[DFT-PBEsol] K2LaYTe4 in C2/m: lattice constant a = 16.40 Å, lattice constant b = 4.534 Å, lattice constant c = 7.847 Å, density = 4.709 g/cm³, mean distance to the nearest neighbour = 3.194 Å, β of the conventional cell = 99.18 °
[DFT-PBEsol] RuPtS4 in Cmmm, No. 65: lattice constant a = 7.500 Å, lattice constant b = 7.549 Å, lattice constant c = 3.708 Å, density = 6.714 g/cm³, mean distance to the nearest neighbour = 2.316 Å, shortest distance from Ru to its first shell of neighbours = 2.300 Å
[DFT-PBEsol] CoNi3Ge2Si2 in Pm, No. 6, -3% [010] uniaxial strain: lattice constant a = 5.335 Å, lattice constant b = 3.180 Å, lattice constant c = 5.806 Å, density = 7.359 g/cm³, mean distance to the nearest neighbour = 2.286 Å, shortest distance from Co to its first shell of neighbours = 2.272 Å
[DFT-PBE] CoAg in P6_3/mmc, No. 194, ↑↓↑↓ spin stacking of (0001) planes: lattice constant a = 2.722 Å, lattice constant c = 9.116 Å, density = 9.471 g/cm³, mean distance to the nearest neighbour = 2.722 Å
[DFT-r2SCAN] Ir4Cd in R-3m, No. 166, under biaxial strain of -1.5% in the (0001) plane: lattice constant a = 2.723 Å, lattice constant c = 34.56 Å, density = 19.78 g/cm³, mean distance to the nearest neighbour = 2.703 Å, shortest distance from Cd to its first shell of neighbours = 2.723 Å, longest distance from Cd to its first shell of neighbours = 2.915 Å
[DFT-PBEsol] ordered In0.5Ga1.5O3 in Cm, No. 8, under biaxial strain of +1% in the (010) plane: lattice constant a = 11.58 Å, lattice constant b = 3.163 Å, lattice constant c = 6.817 Å, density = 5.892 g/cm³, mean distance to the nearest neighbour = 1.885 Å, shortest distance from Ga to its first shell of neighbours = 1.793 Å
[DFT-PBE] BaNi2PAs in P4mm, No. 99, -1.6% [110] uniaxial strain: lattice constant a = 3.947 Å, lattice constant c = 6.230 Å, density = 6.173 g/cm³, mean distance to the nearest neighbour = 2.511 Å, shortest distance from Ba to its first shell of neighbours = 3.296 Å, longest distance from Ba to its first shell of neighbours = 3.947 Å
[DFT-PBE] anti-rutile Ti2N: lattice constant a = 4.955 Å, lattice constant c = 3.035 Å, density = 4.892 g/cm³, mean distance to the nearest neighbour = 2.080 Å, shortest distance from Ti to its first shell of neighbours = 2.080 Å, longest distance from Ti to its first shell of neighbours = 2.080 Å [experiment: a = 4.94, c = 3.03 Å (ε, tetragonal), density = 4.913 g/cm³ (X-ray density)]
[DFT-PBE] Nb4Ni3P8 in P-4m2: lattice constant a = 3.502 Å, lattice constant c = 17.25 Å, density = 6.244 g/cm³, mean distance to the nearest neighbour = 2.399 Å
[DFT-PBEsol] In2Al2N3As in Cm: lattice constant a = 11.29 Å, lattice constant b = 3.520 Å, lattice constant c = 6.218 Å, density = 5.440 g/cm³, mean distance to the nearest neighbour = 2.027 Å, β of the conventional cell = 98.14 °
[DFT-PBE] Cd2Sn2S3Te in Pmmm, No. 47, at 3 GPa: lattice constant a = 4.022 Å, lattice constant b = 5.842 Å, lattice constant c = 8.044 Å, density = 6.026 g/cm³, mean distance to the nearest neighbour = 2.808 Å, shortest distance from Te to its first shell of neighbours = 2.921 Å
[DFT-r2SCAN] W7Mo in P-4m2, -3% uniaxial strain along [110]: lattice constant a = 5.033 Å, lattice constant c = 5.060 Å, density = 17.93 g/cm³, mean distance to the nearest neighbour = 2.579 Å, shortest distance from W to its first shell of neighbours = 2.516 Å, longest distance from W to its first shell of neighbours = 3.133 Å
[DFT-PBEsol] RuCo in Cm: lattice constant a = 10.98 Å, lattice constant b = 2.578 Å, lattice constant c = 5.120 Å, density = 11.31 g/cm³, mean distance to the nearest neighbour = 2.498 Å, β of the conventional cell = 103.4 °
[DFT-PBE] InGaAsSb in Pmm2, No. 25, at 1.5 GPa: lattice constant a = 4.313 Å, lattice constant b = 4.346 Å, lattice constant c = 6.155 Å, density = 5.487 g/cm³, mean distance to the nearest neighbour = 2.598 Å, shortest distance from Ga to its first shell of neighbours = 2.543 Å
[DFT-PBE] Li2TaNbO6 in R3, +2% uniaxial strain along [0001]: lattice constant a = 5.162 Å, lattice constant c = 14.24 Å, density = 5.817 g/cm³, mean distance to the nearest neighbour = 1.938 Å, shortest distance from O to its first shell of neighbours = 1.897 Å, longest distance from O to its first shell of neighbours = 2.315 Å
[DFT-PBE] K2PdC2 in P-3m1, No. 164: lattice constant a = 5.166 Å, lattice constant c = 5.285 Å, density = 2.837 g/cm³, mean distance to the nearest neighbour = 2.122 Å, shortest distance from C to its first shell of neighbours = 1.272 Å, longest distance from C to its first shell of neighbours = 1.272 Å [experiment: a = 5.106 Å (298 K, neutron powder diffraction)]
[DFT-PBEsol] Ga2AlP2As in P3m1, No. 156, -2% [1-100] uniaxial strain: lattice constant a = 3.850 Å, lattice constant c = 9.597 Å, density = 4.035 g/cm³, mean distance to the nearest neighbour = 2.365 Å, shortest distance from Ga to its first shell of neighbours = 2.355 Å, longest distance from Ga to its first shell of neighbours = 2.446 Å
[DFT-PBEsol] ordered InP0.8As0.2 in R3m, No. 160: lattice constant a = 4.183 Å, lattice constant c = 51.24 Å, density = 4.958 g/cm³, mean distance to the nearest neighbour = 2.551 Å
[DFT-r2SCAN] W2MoO9 in Cmmm, -2.25% biaxial strain in the (001) plane: lattice constant a = 7.238 Å, lattice constant b = 12.51 Å, lattice constant c = 3.814 Å, density = 5.842 g/cm³, mean distance to the nearest neighbour = 1.880 Å, shortest distance from O to its first shell of neighbours = 1.866 Å
[rev-vdW-DF2] ordered MoS1.25Se0.75 in P3m1, No. 156, under biaxial strain of -2% in the (0001) plane: lattice constant a = 3.152 Å, lattice constant c = 25.40 Å, density = 5.934 g/cm³, mean distance to the nearest neighbour = 2.431 Å, shortest distance from Mo to its first shell of neighbours = 2.398 Å, longest distance from Mo to its first shell of neighbours = 2.520 Å
[PBE+U] BaGdMn2O5 in P4/mmm, No. 123: lattice constant a = 3.987 Å, lattice constant c = 7.853 Å
[rev-vdW-DF2] MoTaSe4 in P-6m2, No. 187, at 1.5 GPa: lattice constant a = 3.359 Å, lattice constant c = 12.66 Å, density = 7.956 g/cm³, mean distance to the nearest neighbour = 2.566 Å, mean distance from the Ta site to its 6 nearest neighbours = 2.585 Å
[DFT-PBE] Pr2NiGa12 in P4/nbm, No. 125: lattice constant a = 6.113 Å, lattice constant c = 15.45 Å
[DFT-r2SCAN] InP3O9 in Cc, No. 9, under biaxial strain of -0.5% in the (001) plane: lattice constant a = 13.55 Å, lattice constant b = 6.578 Å, lattice constant c = 9.708 Å, density = 3.398 g/cm³, mean distance to the nearest neighbour = 1.554 Å, shortest distance from O to its first shell of neighbours = 1.477 Å [experiment: unstrained InP3O9 (monoclinic, Cc): density = 3.44 g/cm³ (calculated from lattice parameters)]
[DFT-r2SCAN] W2MoN3 in Imm2, No. 44, under biaxial strain of +1.2% in the (001) plane: lattice constant a = 2.894 Å, lattice constant b = 17.48 Å, lattice constant c = 4.920 Å, density = 13.49 g/cm³, mean distance to the nearest neighbour = 2.170 Å, shortest distance from W to its first shell of neighbours = 2.149 Å
[r2SCAN+rVV10] TaReS4 in P-6m2, No. 187, at 6 GPa: lattice constant a = 3.228 Å, lattice constant c = 11.36 Å, density = 8.027 g/cm³, mean distance to the nearest neighbour = 2.409 Å, mean distance from the Ta site to its 6 nearest neighbours = 2.438 Å
[rev-vdW-DF2] ordered MnSe0.25Te0.75 in P4mm, No. 99, under biaxial strain of -0.5% in the (001) plane: lattice constant a = 4.043 Å, lattice constant c = 12.11 Å, density = 5.717 g/cm³, mean distance to the nearest neighbour = 2.584 Å, shortest distance from Te to its first shell of neighbours = 2.650 Å, longest distance from Te to its first shell of neighbours = 2.653 Å
[DFT-r2SCAN] IrGe in Pnma, No. 62, under biaxial strain of +1% in the (001) plane: lattice constant a = 5.626 Å, lattice constant b = 3.631 Å, lattice constant c = 6.200 Å, density = 13.89 g/cm³, mean distance to the nearest neighbour = 2.484 Å, shortest distance from Ir to its first shell of neighbours = 2.484 Å [experiment: IrGe (Pnma): a = 5.6, b = 3.494, c = 6.287 Å (295 K, powder X-ray diffraction, on the paper's own axes)]
[PBE+U] NaMn5F12 in Cmmm, No. 65: lattice constant a = 6.921 Å, lattice constant b = 7.072 Å, lattice constant c = 9.964 Å
[DFT-PBEsol] NiAs-type CrSb in P6_3/mmc, No. 194: lattice constant a = 3.946 Å, lattice constant c = 5.729 Å, density = 7.469 g/cm³, mean distance to the nearest neighbour = 2.691 Å, shortest distance from Cr to its first shell of neighbours = 2.691 Å, longest distance from Cr to its first shell of neighbours = 2.865 Å [experiment: a = 4.118, c = 5.471 Å (NiAs type), density = 7.11 g/cm³ (hexagonal, 298 K)]
[DFT-PBEsol] GaAl4P5 in Imm2, at 1.5 GPa: lattice constant a = 3.845 Å, lattice constant b = 19.21 Å, lattice constant c = 5.430 Å, density = 2.752 g/cm³, mean distance to the nearest neighbour = 2.352 Å, shortest distance from Ga to its first shell of neighbours = 2.348 Å
[DFT-PBE] GeSi2C3 in P3m1: lattice constant a = 3.148 Å, lattice constant c = 7.971 Å, density = 4.000 g/cm³, mean distance to the nearest neighbour = 1.815 Å